{"compound": "CdZrZnSn", "space_group": "No. 47", "method": "r2SCAN meta-GGA", "density of states N(E) averaged over approximately EF ± 0.2 eV [states/eV per atom]": 0.321, "mean Fermi velocity ⟨vF⟩ [10⁵ m/s]": 7.138, "direction-averaged Drude plasma frequency [eV]": 5.294, "product of resistivity and electron mean free path, averaged over directions [10⁻¹⁶ Ω m²]": 16.31}
{"compound": "NbCr2Si", "space_group": "No. 40", "method": "HISS", "density of states N(E) averaged over approximately EF ± 0.2 eV [states/eV per atom]": 0.388}
{"compound": "Ba2Cu2CoO2S2", "space_group": "No. 139", "system": "at 6 GPa", "method": "EV93", "density of states N(E) averaged over approximately EF ± 0.2 eV [states/eV per atom]": 0.261, "electron spin polarization in an energy window around EF [%]": -66.14, "maximum spin magnetic moment on a single atom [μ_B]": 1.823, "lab value": "Ba2Cu2CoO2S2 (I4/mmm) at ambient pressure: ordered moment = 4.5 μB (for Co, 5 K, powder neutron diffraction)"}
{"compound": "PdSi2", "space_group": "No. 58", "method": "r2SCAN+rVV10", "density of states N(E) averaged over approximately EF ± 0.2 eV [states/eV per atom]": 0.291}
{"compound": "TaMo4", "space_group": "R-3m", "method": "DFT-LDA", "density of states N(E) averaged over approximately EF ± 0.2 eV [states/eV per atom]": 0.500}
{"compound": "SrCuP", "space_group": "No. 194", "method": "DFT (PBEsol)", "density of states N(E) averaged over approximately EF ± 0.2 eV [states/eV per atom]": 0.126}
{"compound": "ordered W0.5Mo0.5Pt", "space_group": "No. 123", "method": "DFT-LDA", "density of states N(E) averaged over approximately EF ± 0.2 eV [states/eV per atom]": 0.842, "mean Fermi velocity ⟨vF⟩ [10⁵ m/s]": 4.234}
{"compound": "Ti3Ni2Ga", "space_group": "No. 123", "method": "HSE06 hybrid DFT", "density of states N(E) averaged over approximately EF ± 0.2 eV [states/eV per atom]": 0.648}